Simulation summary

Compound, Space group, Case, measured, Method, Remark, Result
Hg2SSe, P3m1, -3.6% biaxial strain in the (0001) plane, -, DFT-PBEsol, -, strain normal to the (0001) plane 3.465 %
CoNiSi2, Pmm2, +4.5% shear strain between [001] and [010], -, DFT-r2SCAN, -, magnetic moment 0.12 μB per atom
cubic perovskite SrZrO₃, -, -, SrZrO3 (Pnma): Poisson's ratio 0.25, rev-vdW-DF2, -, Poisson's ratio (Hill average) 0.251; longitudinal speed of sound in a polycrystal 7.412 km/s; transverse speed of sound in a polycrystal 4.273 km/s; elastic Debye temperature 579.4 K
SnSi₄CGe₄, Cm, -, -, PET-MAD-S 1.6 (machine-learned potential), without LO-TO splitting, highest zone-center phonon 703 cm⁻¹
alpha-quartz GeO₂, -, -, "volume 13.54 Å³/atom (298 K, diffraction)", SevenNet-0 (machine-learned potential), -, volume 14.3 Å³ per atom
Cd₂SnGeO₆, R3, -, -, MACE-MPA-0 (machine-learned potential), -, elastic constant C44 24.77 GPa; Poisson's ratio (Hill average) 0.353; longitudinal speed of sound in a polycrystal 5.338 km/s; transverse speed of sound in a polycrystal 2.543 km/s; elastic Debye temperature 365.2 K
zincblende InP, F4̄3m, -4.5% (001) biaxial strain, "unstrained InP (cubic (-43m), F-43m): band gap 1.35 eV", DFT (LDA), -, computed band gap 0.26 eV
Fe₂CoNi, P2/m, -, -, PET-OMat-S (machine-learned potential), -, lowest optical phonon at the zone centre (negative if imaginary) 78.53 cm⁻¹
PdFe₃F₈, P1, -, -, DFT-r2SCAN, -, magnetic moment 0.00 μB per atom
K, Im-3m, -, volume 75.62 Å³/atom (diffraction), r²SCAN+D4, -, volume 75.1 Å³ per atom
RbH, Fm3̄m, in the KH lattice, -, DFT-HSE06, -, computed smallest direct gap 3.726 eV
Co₁₀NiPd, P3m1, -, -, PET-OMat-S (machine-learned potential), without LO-TO splitting, highest zone-center phonon 291 cm⁻¹
AlBN₂, P6̄m2, at p = 6 GPa, -, GW (G0W0@LDA), -, computed band gap 3.25 eV
rocksalt NaBr, -, -2.4% (001) biaxial strain, unstrained NaBr (Fm-3m): band gap 7.4 eV, DFT-PBEsol, -, computed band gap 4.15 eV
InGaAsP, Cm, -1% (010) biaxial strain, -, DFT-PBEsol, -, "energy relative to the unstrained cell 2.199 meV/atom; mean in-plane stress, positive in tension -1.406 GPa"
LiBr, P63/mmc, -2% biaxial strain in the (10-10) plane, -, PBE+SOC, -, "energy relative to the unstrained cell 2.987 meV/atom; mean in-plane stress, positive in tension -1.169 GPa"
Hf₃Ti₂N₅, R3̄m, -, -, MACE-MPA-0 (machine-learned potential), -, volume 10.9 Å³ per atom
TiTaNbRu₉, P4mm, in the TiTaNbCo₉ lattice, -, DFT-PBE, -, density of states within about 0.4 eV of the Fermi level 0.884 states/eV per atom
TiTaO₄, P4̄2₁m, -2.25% (001) biaxial strain, -, DFT-PBEsol, -, volume 10.9 Å³ per atom
Sn₄GePb₃, Pm, -, -, DFT-PBE, -, mean distance from the Pb site to its 4 nearest neighbours 2.960 Å
Ge7C5, R3, -, -, HSE06@PBE, -, computed band gap 1.16 eV
InGaAlN₃, P6₃mc, -, -, DFT-PBEsol, -, elastic constant C13 95.70 GPa; elastic constant C33 344.7 GPa; elastic constant C44 67.94 GPa; Poisson's ratio (Hill average) 0.288; Vickers hardness (empirical estimate) 12.55 GPa; longitudinal speed of sound in a polycrystal 7.021 km/s
LuAgNb₄O₁₂, P1̄, -, -, DFT-r2SCAN, doubtful: it includes the strain energy of another functional's geometry, formation energy -2.75 eV per atom
Au₃CuSn₄, P2/m, "(010) biaxial strain, ε∥ = -2.4%, ε⊥ = 0", -, DFT-r2SCAN, doubtful, energy relative to the unstrained cell 17.35 meV/atom